AgCuIn₂Se₂S₂ (No. 81), +0.8% equibiaxial strain in (100)
functional: PBE
volume per atom: 25 Å^3/atom

Nb₃B₄ (No. 71), -1% equibiaxial strain in (001)
functional: PET-OMAD-S (machine-learned potential)
volume per atom: 10 Å^3/atom
expt.: unstrained Nb3B4 (Immm): volume = 10.97 Å³/atom (diffraction)

NbCrSi (No. 189), +1.6% strain along [11-20], no Poisson relaxation
functional: PBEsol
near-Fermi-level density of states (DOS, window half-width ≈ 0.2 eV): 0.534 states/eV per atom
E(ε) − E(0): 3.844 meV/atom
longitudinal stress in uniaxial tension (+) or compression (−): 5.817 GPa

NbW₂TaSi₅ (No. 8)
functional: r2SCAN
volume per atom: 15 Å^3/atom